Computed values

* ordered WS1.5Te0.5 (space group Imm2): PET-OMat-S+D3(BJ) (machine-learned potential) G_Hill 35.14 GPa, E_Hill 86.41 GPa, VRH Poisson's ratio 0.229
* alpha-Fe: EAM (force field) G_Hill 80.37 GPa, E_Hill 207.7 GPa, elastic constant C11 227.7 GPa, elastic constant C12 135.7 GPa, elastic constant C44 116.8 GPa, VRH Poisson's ratio 0.292; vs experiment: shear modulus = 81.6 GPa (bcc), Young's modulus = 212 GPa (polycrystal, 293 K, flexural resonance), C11 = 237 GPa (α, bcc, single crystal, 298 K), C12 = 141 GPa (α, bcc, single crystal, 298 K), C44 = 117 GPa (bcc), Poisson's ratio = 0.291 (treated as isotropic solid)